Simulation summary

| Compound | Space group | System | experiment | Method | Result |
|---|---|---|---|---|---|
| YPdSb | Pnma | (101) surface | - | r²SCAN+rVV10 | work function 3.37 eV |
| Li2Al2W3TeO16 | P1, #1 | - | - | DD-r²SCANH with spin-orbit coupling | calculated band gap 5.25 eV |
| CsAl3Sb2Te2 | C2/c, #15 | (001) slab | - | r²SCAN+rVV10 | semilocal ionisation energy 3.99 eV; semilocal electron affinity 2.38 eV |
| CuSb4I11Br8Cl24 | P-1, #2 | - | - | rev-vdW-DF2 | density 3.58 g/cm³; energy above competing phases 44 meV/atom |
| aluminum phosphide (AlP) | Pbca, #61 | start: r²SCAN | AlP (F-43m): band gap = 2.45 eV (300 K, indirect absorption edge) | GW (G0W0@r²SCAN) | calculated band gap 3.20 eV |
| Bi2Ge2O7 | C2/m | - | - | HSE06 | least vertical distance from the electrons' band to the next, near its edge, in HSE06, up to 5 eV 1.55 eV |
| Al3AsP2 | Cmc21, #36 | - | - | r²SCAN+rVV10 | calculated band gap 2.19 eV |
| scandium zirconium niobium nitride (ScZr2NbN4) | P63/mmc, #194 | - | - | r²SCAN | volume 11.5 Å³/atom |
| titanium manganese antimonide (TiMnSb) | P4/nmm, #129 | - | - | r²SCAN | volume 19.4 Å³/atom |
| Na2SeO4 | Fddd, #70 | (011) slab | - | r²SCAN+rVV10 | semilocal ionisation energy 5.79 eV; semilocal electron affinity 1.46 eV |
| strontium nickel oxide (SrNiO3) | P63/mmc, #194 | - | - | r²SCAN+U | density 5.69 g/cm³; energy above competing phases 93 meV/atom |
| La3CuSiSe7 | P63 | - | - | r²SCAN+rVV10, without spin-orbit coupling, averaged at 300 K, over all directions | mean hole mass 1.76 mₑ |